MS2 run on SnSi2 (P3m1) finished: calculated band gap = 0.00 eV
HSE06@PBE run on ordered Hf0.25Zr0.75O2 (P-4m2), -3% uniaxial strain along [110], other dimensions held finished: calculated band gap = 6.16 eV
PBE run on FeNi3B3 (Cc), -1.6% biaxial strain in the (001) plane finished: calculated band gap = 0.00 eV
HSE06 run on BiRuLa2O6 (R3) finished: calculated band gap = 0.00 eV
r2SCAN+rVV10 run on ZrSSe (P3m1) finished: calculated band gap = 0.77 eV [lab value: ZrSSe (alloy, P-3m1): band gap = 1.32 eV (optical absorption)]
HSE06@PBE run on In3GaAl4O12 (R3) finished: calculated band gap = 4.36 eV
PBE run on Ga2BiCl (P-6m2) finished: calculated band gap = 0.00 eV
PBE+D3 run on ordered Cd0.5Hg0.5Br2 (P-4m2), -0.75% biaxial strain in the (001) plane finished: calculated band gap = 1.75 eV
PBEsol run on Hg (P63/mmc) finished: calculated band gap = 0.00 eV [lab value: Hg (solid): band gap = 0 eV (a metal, no gap)]
PBEsol run on BaTe3 (P-421m), +1.2% uniaxial strain along [100] finished: calculated band gap = 0.68 eV
r²SCAN run on NaBaZrBiO6 (P4/nmm) finished: calculated band gap = 1.97 eV
LAK run on ordered Mo0.5W0.5O3 (P4mm) finished: calculated band gap = 0.65 eV